With rev-vdW-DF2, we obtain for tolbachite (copper(II) chloride) a volumetric mass density of 3.473 g/cm3, an average nearest-neighbour interatomic distance of 2.286 angstrom, a unit-cell edge length a of 6.833 angstrom, a unit-cell edge length b of 3.316 angstrom, a c-axis lattice parameter of 6.528 angstrom and an angle β between the conventional lattice vectors a and c of 119.6 deg. In experiments on CuCl2 (C2/m), the density is 3.39 g/cm³ (293 to 298 K) and a = 6.904, b = 3.3, c = 6.824 Å (298 K, powder X-ray diffraction, on the paper's own axes).